{"formula": "LaNiCuGa5", "sg": "Imm2", "xc": "r²SCAN", "shear modulus G [GPa]": 46.8, "Young's modulus E [GPa]": 120, "Poisson coefficient": 0.29, "calculated density [g cm⁻³]": 7.41, "bulk modulus (K) [GPa]": 93.2, "Ranganathan–Ostoja-Starzewski anisotropy index": 0.32}
{"formula": "rhombohedral Mn9Ti2Sc", "sg": "R-3m", "xc": "r²SCAN", "shear modulus G [GPa]": 74.2, "Young's modulus E [GPa]": 164, "Poisson coefficient": 0.10, "calculated density [g cm⁻³]": 5.85, "bulk modulus (K) [GPa]": 68.6, "Ranganathan–Ostoja-Starzewski anisotropy index": 0.13}
{"formula": "monoclinic CuH4P2O6", "sg": "P2_1/c", "xc": "r²SCAN", "shear modulus G [GPa]": 16.5, "Young's modulus E [GPa]": 41.6, "Poisson coefficient": 0.26, "calculated density [g cm⁻³]": 2.74, "bulk modulus (K) [GPa]": 25.1, "Ranganathan–Ostoja-Starzewski anisotropy index": 2.3}
{"formula": "rhombohedral Lu4Sr3O9", "sg": "R32", "xc": "r²SCAN", "shear modulus G [GPa]": 57.5, "Young's modulus E [GPa]": 150, "Poisson coefficient": 0.30, "calculated density [g cm⁻³]": 7.50, "bulk modulus (K) [GPa]": 126, "Ranganathan–Ostoja-Starzewski anisotropy index": 0.43}
{"formula": "monoclinic Bi3Mg2Sr2", "sg": "C2/m", "xc": "r2SCAN+rVV10", "shear modulus G [GPa]": 22.8, "Young's modulus E [GPa]": 56.5, "Poisson coefficient": 0.24, "calculated density [g cm⁻³]": 6.16, "bulk modulus (K) [GPa]": 35.5, "Ranganathan–Ostoja-Starzewski anisotropy index": 0.30}
{"formula": "cubic Ni6Lu3Si2", "sg": "Im-3m", "xc": "r²SCAN", "shear modulus G [GPa]": 83.1, "Young's modulus E [GPa]": 208, "Poisson coefficient": 0.25, "calculated density [g cm⁻³]": 9.78, "bulk modulus (K) [GPa]": 140, "Ranganathan–Ostoja-Starzewski anisotropy index": 0.25}
{"formula": "Eu2Si", "sg": "Pnma", "xc": "r²SCAN", "shear modulus G [GPa]": 16.1, "Young's modulus E [GPa]": 41.6, "Poisson coefficient": 0.29, "calculated density [g cm⁻³]": 6.29, "bulk modulus (K) [GPa]": 30.3, "Ranganathan–Ostoja-Starzewski anisotropy index": 2.3}
{"formula": "monoclinic MnSrOSe", "sg": "P2_1/m", "xc": "r²SCAN", "shear modulus G [GPa]": 17.8, "Young's modulus E [GPa]": 46.8, "Poisson coefficient": 0.32, "calculated density [g cm⁻³]": 4.42, "bulk modulus (K) [GPa]": 40.9, "Ranganathan–Ostoja-Starzewski anisotropy index": 1.1}
{"formula": "rhombohedral CoZnBi2O6", "sg": "R3", "xc": "r2SCAN+U", "shear modulus G [GPa]": 52.1, "Young's modulus E [GPa]": 137, "Poisson coefficient": 0.31, "calculated density [g cm⁻³]": 8.92, "bulk modulus (K) [GPa]": 115, "Ranganathan–Ostoja-Starzewski anisotropy index": 0.50}
{"formula": "SrRhSn2", "sg": "Cmcm", "xc": "r²SCAN", "shear modulus G [GPa]": 31.8, "Young's modulus E [GPa]": 81.3, "Poisson coefficient": 0.28, "calculated density [g cm⁻³]": 7.26, "bulk modulus (K) [GPa]": 57.7, "Ranganathan–Ostoja-Starzewski anisotropy index": 0.87}
{"formula": "AgHgPS4", "sg": "Pc", "xc": "r²SCAN", "shear modulus G [GPa]": 16.3, "Young's modulus E [GPa]": 42.3, "Poisson coefficient": 0.30, "calculated density [g cm⁻³]": 4.97, "bulk modulus (K) [GPa]": 33.8, "Ranganathan–Ostoja-Starzewski anisotropy index": 0.40}
{"formula": "rhombohedral barium cyanamide", "measured": "BaCN2 (orthorhombic, Pn21a or Pnma): density = 3.11 g/cm³ (single crystal, X-ray density, X-ray diffraction); BaCN2 (tetragonal, I4/mcm): bulk modulus = 69 GPa (powder, 300 K, high-pressure synchrotron X-ray diffraction in diamond anvil cell)", "xc": "r²SCAN", "shear modulus G [GPa]": 9.0, "Young's modulus E [GPa]": 25.1, "Poisson coefficient": 0.39, "calculated density [g cm⁻³]": 3.68, "bulk modulus (K) [GPa]": 33.1, "Ranganathan–Ostoja-Starzewski anisotropy index": 4.1}